Simulation summary

[HSE06@PBE] Pb2GaTaN4 [P4mm], at 3 GPa: calculated energy band gap = 1.05 eV
[r2SCAN] Ti3TlN [Pm-3m]: bulk modulus B = 165 GPa
[r2SCAN] lead zirconate [P4mm]: mean atomic volume = 14.6 Å3/atom [measured: PbZrO3 (Pbam): volume 14.27 Å³/atom (100 K, diffraction)]
[PBEsol] Cu2ZnSiO4 [P-3m1] (remark: doubtful): DOS near E_F (about ±0.2 eV) = 0.321 states/eV per atom
[rev-vdW-DF2] ordered Sn0.75Ge0.25O [Cm], +2% uniaxial deformation along [001]: d_max from O to its first coordination shell = 2.237 Å, mean strain normal to the load axis = -0.415 %
[PBE] MoReTe4 [P-6m2] (remark: doubtful: the k-mesh, or the interpolation on it, may be too coarse): N(E_F) = 0.615 states/eV per atom, spin polarisation near the Fermi level = 36.61 %
[PBE] NaReS4 [I41/amd]: formation energy from the elements = -0.40 eV/atom
[SevenNet-0 (machine-learned potential)] VMnFe4 [P63mc]: second-order elastic constant C44 = 41.70 GPa, Voigt-Reuss-Hill Poisson ratio ν_VRH = 0.326, longitudinal acoustic velocity (polycrystalline average) = 5.529 km/s, polycrystalline transverse sound velocity = 2.809 km/s, θ_D from elastic constants = 412.5 K
[HSE06] Sr2RuNbO6 [P4/mbm]: magnetic moment per atom = 0.11 Bohr magnetons per atom
[SevenNet-l3i5 (machine-learned potential)] ordered CsIn0.5Al0.5H3 [Fm-3m]: formation energy from the elements = -0.08 eV/atom
[CHGNet 0.3.0 (machine-learned potential)] MnNi2O3 [P-3m1]: mean atomic volume = 10.1 Å3/atom
[LDA] InAuPdSb [F-43m]: formation energy from the elements = 0.09 eV/atom
[PBEsol] ordered CsCl0.5Br0.5 [P4mm], ε_biax = -1.5% in the (001) plane: average electron effective mass = 0.33 m0
[PBE] rhodium [Fm-3m]: mass per unit volume = 12.14 g/cc, average nearest-neighbour interatomic distance = 2.710 Å, lattice parameter a = 3.833 Å, ⟨d⟩ from the Rh site to its 12 NNs = 2.710 Å [measured: density 12.41 g/cm³ (wrought metal), a = 3.8 Å (fcc, 298 K)]
[PBE+D4] GaAlAsSb [R3m], +2.4% biaxial strain in the (0001) plane: strain energy E_s = 11.28 meV atom⁻¹, average of the two in-plane principal stresses (tension taken as positive) = 2.768 GPa
[PBEsol] ordered Hf0.25Zr0.75O2 [Pmm2], ε_biax = +2% in the (010) plane: mean atomic volume = 11.4 Å3/atom